DFT results

Formula & Symmetry & System & observed & Method & Remark & Theoretical VBM–CBM gap [eV] \\
\hline
AgSnSb & P3m1 & - & - & HISS & - & 0.00 \\
AgCu & P4/mmm & (110) surface, 6.1 Å film & - & r2SCAN+D4 & - & 0.00 \\
Ga$_{2}$GeSe & I-42d, #122 & - & - & DFT-HSE06 & - & 1.13 \\
(10-10)-oriented Al$_{2}$Zn$_{3}$Cu$_{4}$ surface & P-3m1, #164 & t$_{film}$ = 10.8 Å & - & DFT-HSE06 & - & 0.00 \\
NbWMo & - & (110) film, about 8 Å thick ({10-10} on the underlying hexagonal axes), with Ta for the outermost W & - & DFT-HSE06 & - & 0.00 \\
Ga$_{4}$PBiSb$_{2}$ & P-42m, #111 & - & - & DFT-HSE06 & doubtful & 0.26 \\
Ga$_{2}$V$_{6}$C & I4/mmm, #139 & - & - & DFT-HSE06 & - & 0.00 \\
cubic AlLaO$_{3}$ & - & - & AlLaO3 (phase not stated): band gap 5.8 eV & DFT-r2SCAN & - & 4.01 \\
(11-20)-oriented RhTeS$_{2}$ surface & R-3m, #166 & t$_{film}$ = 5.3 Å & - & DFT-HSE06 & - & 0.00 \\
(10-10)-oriented In$_{3}$PAs$_{2}$ surface & P-3m1, #164 & t$_{film}$ = 6.8 Å & bulk In3PAs2 (alloy, F-43m): band gap 0.7 eV (0 K, transmission edge and photoluminescence) & DFT-r2SCAN & - & 0.00 \\
NiO$_{2}$ & R-3m, #166 & 2D sheet, 1 monolayer & - & LAK & - & 2.13 \\
Ti3AlN & Cmcm & - & - & DFT-HSE06 & - & 0.00 \\
Pd$_{8}$Si$_{2}$S & C2/m, #12 & - & - & DFT-HSE06 & - & 0.00 \\
(11-20)-oriented Au$_{2}$NiSb$_{6}$ surface & P-31m, #162 & t$_{film}$ = 13.6 Å & - & DFT-HSE06 & - & 0.00 \\
In$_{2}$Te$_{4}$S & C2/m, #12 & - & - & rev-vdW-DF2 & - & 0.31 \\
LaScO3 & R3c & - & LaScO3 (Pnma): band gap 6.0 eV (onset of optical conductivity) & AM05 & - & 4.10 \\